First-principles data

ordered Mg0.5Zn1.5Ni (P6/mmm, #191), on the lattice of MgPd2Zn3
functional: PBEsol
remark: without LO-TO splitting
maximum zone-center phonon frequency (no LO-TO splitting): 275 cm^-1

BiSeBr (P21/m, #11)
functional: r²SCAN+D3(BJ)
remark: without LO-TO splitting
maximum zone-center phonon frequency (no LO-TO splitting): 183 cm^-1
observed: BiSeBr (Pnma): highest zone-centre phonon = 180 cm⁻¹ (film, Raman)

ordered PtS1.5Te0.5 (P3m1, #156), +1.5% biaxial strain in the (0001) plane
functional: HSE06+D3(BJ)
computed band gap: 0.00 eV

MgTe2 (Pnnm, #58)
functional: PBEsol
remark: doubtful
static dielectric constant κ: 14.7

Mg3Zn4O7 (R3m, #160), +3% biaxial strain in the (0001) plane, other dimensions held
functional: PBEsol
minimum optical phonon frequency ω_min at the Γ point (imaginary modes negative): 48.97 cm^-1

TiMnIrSn (F-43m, #216)
functional: MACE-MPA-0 (machine-learned potential)
K_0: 142 GPa

Mg2GeSiSb4 (I-4, #82)
functional: r2SCAN
minimum optical phonon frequency ω_min at the Γ point (imaginary modes negative): 52.31 cm^-1

Ti5Cr (Cmmm)
functional: r2SCAN
density of states within about 0.2 eV of the Fermi energy: 1.123 states/eV per atom

GdYO2F2 (C2/m, #12)
functional: r2SCAN
remark: doubtful
direction-averaged hole mass m_h (harmonic mean): 3.381 m0

MnRu3Ga2 (P-3m1)
functional: r2SCAN
remark: without LO-TO splitting
maximum zone-center phonon frequency (no LO-TO splitting): 252 cm^-1

WRuCoIr (Pmmm)
functional: PBEsol+DMFT
maximum PM-phase persistent d-shell moment: 0.133 μ_B
largest instantaneous d-shell magnetic moment: 1.520 μ_B
m*/m_band: 1.198

ZnAs2 (P-3m1)
functional: r²SCAN+rVV10
remark: doubtful
density of states within about 0.4 eV of the Fermi energy: 0.381 states/eV per atom

VZn2Al (P4/mmm, #123)
functional: HISS+SOC
atomic volume: 13.7 Å³ per atom

WCu2 (I4/mmm, #139)
functional: HSE06
atomic volume: 13.2 Å³ per atom

TaMo8 (I4/mmm)
functional: HSE06
second-order elastic constant C33: 519.9 GPa
second-order elastic constant C44: 111.9 GPa
Voigt-Reuss-Hill Poisson ratio ν_VRH: 0.292
longitudinal acoustic velocity (polycrystalline average): 6.406 km s⁻¹
transverse elastic wave velocity in the polycrystal: 3.472 km s⁻¹
Debye temperature from elastic constants: 461.1 K

MnSnO3 (R-3, #148), on the lattice of MgSnO3
functional: HSE06
maximum local spin moment: 4.345 μ_B

Sc4AsSb2Bi (P2/m)
functional: LDA
remark: doubtful: it includes the strain energy of another functional's geometry
formation energy from the elements: -1.01 eV per atom

Hf3Rh2Cu (P4/mmm, #123)
functional: SevenNet-l3i5 (machine-learned potential)
remark: doubtful: it relaxed to a cell whose proportions differ from the given one's by over 8%
K_0: 160 GPa

Ta2Si3C5 (P3m1, #156), -0.75% uniaxial strain along [0001]
functional: r2SCAN
density of states within about 0.2 eV of the Fermi energy: 0.275 states/eV per atom
ΔE vs. the undeformed cell: 0.720 meV per atom
uniaxial stress (+ tensile, − compressive): -2.734 GPa

MgCu2Ga (P4/mmm, #123)
functional: PBEsol
K_0: 98 GPa

Sc4S3O5 (Cm, #8)
functional: PBEsol
remark: doubtful: the cell and its end members may not have kept one structure
mixing energy relative to ScO2 and ScS2 in the C2/m structure: 26.82 meV per atom

CuSiAsTe (R3m)
functional: r2SCAN
density of states within about 0.2 eV of the Fermi energy: 0.248 states/eV per atom
mean Fermi velocity ⟨v_F⟩: 3.951 10⁵ m/s

Y3Sc2Ga2N7 (R-3m, #166)
functional: PET-MAD-S 1.6 (machine-learned potential)
formation energy from the elements: -1.46 eV per atom

delafossite YCuO2 (R-3m), +1.6% biaxial strain in the (0001) plane
functional: B3LYP
computed direct band gap: 4.683 eV

LaZrAs2 (R-3m, #166)
functional: MACE-MPA-0 (machine-learned potential)
remark: without LO-TO splitting
maximum zone-center phonon frequency (no LO-TO splitting): 197 cm^-1

Sn5GeSi3C (Cm, #8), at 0.5 GPa
functional: PET-MAD-S 1.6 (machine-learned potential)
atomic volume: 24.7 Å³ per atom

LiZrPtIn (F-43m, #216), +2% biaxial strain in the (001) plane
functional: MACE-MPA-0 (machine-learned potential)
atomic volume: 17.8 Å³ per atom

NaLi2YP2 (P-3m1, #164)
functional: PBEsol
remark: doubtful
static dielectric constant κ: 27.6

Fr2KIBr2 (C2/m, #12)
functional: PET-MAD-S 1.6 (machine-learned potential)
transverse elastic wave velocity in the polycrystal: 1.080 km s⁻¹
Debye temperature from elastic constants: 97.79 K

HfSc3Ta4Ga4 (I4mm), -1.5% uniaxial strain along [100]
functional: PBEsol
minimum optical phonon frequency ω_min at the Γ point (imaginary modes negative): 48.18 cm^-1

InGaS2 (P21/m), +1.6% biaxial strain in the (010) plane
functional: HSE06
minimum optical phonon frequency ω_min at the Γ point (imaginary modes negative): 36.76 cm^-1

Hf2CrIn (P4/mmm), +0.8% uniaxial strain along [100]
functional: PBEsol
density of states within about 0.2 eV of the Fermi energy: 0.717 states/eV per atom
mean Fermi velocity ⟨v_F⟩: 3.238 10⁵ m/s
ΔE vs. the undeformed cell: 0.475 meV per atom
uniaxial stress (+ tensile, − compressive): 0.996 GPa